| Compound | Symmetry | System | Method | Result | experiment |
|---|---|---|---|---|---|
| ordered Sn0.2Si0.8C | P3m1, trigonal | substitutional B impurity at the C site (B_C) (site 4 of 5), 1 in 15 | DFT-PBE | unit-cell edge length a 3.197 Å; c 13.24 Å; ⟨d_NN⟩ (dopant site, 3-fold coordination) 1.981 Å; change in average atomic volume 0.899 % | - |
| ordered Cd0.5Zn0.5O | P-4m2, tetragonal | - | DFT (LDA) | unit-cell edge length a 3.312 Å; c 4.858 Å | - |
| GaAl5P6 | Cm | - | DFT-r2SCAN | unit-cell edge length a 16.85 Å; unit-cell parameter b 3.868 Å; c 7.735 Å | - |
| ordered NbS1.25Se0.75 | P3m1, trigonal | - | r²SCAN+D3(BJ) | unit-cell edge length a 3.376 Å; c 24.90 Å | - |
| BaCdAsF | P4/nmm, tetragonal | substitutional Cu impurity at the Cd site (Cu_Cd), 1 in 8 | DFT (LDA) | unit-cell edge length a 4.286 Å; c 9.307 Å; ⟨d_NN⟩ (dopant site, 8-fold coordination) 2.782 Å; change in average atomic volume -1.482 % | - |
| InGa2As3 | Cm | - | DFT (LDA) | unit-cell edge length a 7.048 Å; unit-cell parameter b 12.19 Å; c 4.060 Å | - |
| ordered W0.5Mo0.5S0.25Se1.75 | P3m1, trigonal | - | r²SCAN+D3(BJ) | unit-cell edge length a 3.283 Å; c 25.92 Å | - |
| alpha-titanium | P6_3/mmc, hexagonal | - | DFT-PBEsol | unit-cell edge length a 2.901 Å; c 4.590 Å | a = 2.95, c = 4.69 Å (hcp, 298 K) |
| ordered Cd0.5Hg0.5BrI | P-4m2, tetragonal | substitutional S impurity at the I site (S_I), 1 in 8 | PBE+D3(BJ) | unit-cell edge length a 4.273 Å; c 11.75 Å; ⟨d_NN⟩ (dopant site, 2-fold coordination) 2.492 Å; change in average atomic volume -2.406 % | - |
| CuBiOTe | P4/nmm, tetragonal | - | DFT-PBE | unit-cell edge length a 4.061 Å; c 9.733 Å | a = 4.041, c = 9.524 Å |
| ordered WSe1.25Te0.75 | P3m1, trigonal | substitutional Bi impurity at the Se site (Bi_Se) (site 3 of 5), 1 in 15 | PBE+D3(BJ) | unit-cell edge length a 3.364 Å; c 26.41 Å; ⟨d_NN⟩ (dopant site, 3-fold coordination) 2.855 Å; change in average atomic volume 1.093 % | - |
| wurtzite ZnO | P63mc | N substituting for O, 1 in 18 | DFT-PBEsol | unit-cell edge length a 3.224 Å; c 5.235 Å; ⟨d_NN⟩ (dopant site, 4-fold coordination) 1.926 Å; change in average atomic volume -0.058 % | - |
| zinc-blende gallium antimonide | F-43m, cubic | - | DFT-r2SCAN | unit-cell edge length a 6.130 Å | a = 6.09 Å (single crystal, 300 K) |
| CuInSTe | I2_12_12_1, orthorhombic | - | DFT-PBE | unit-cell edge length a 5.917 Å; unit-cell parameter b 5.954 Å; c 11.95 Å | - |
| CaGa2 | P6_3/mmc, hexagonal | - | DFT-PBE | unit-cell edge length a 4.503 Å; c 7.374 Å; theoretical density 4.604 g/cm3; mean NN distance 2.789 Å; smallest interatomic separation 2.676 Å | a = 4.471, c = 7.392 Å (Guinier powder XRD) |
| GaAl2N3 | P3m1, trigonal | - | DFT-PBEsol | unit-cell edge length a 3.124 Å; c 7.653 Å | - |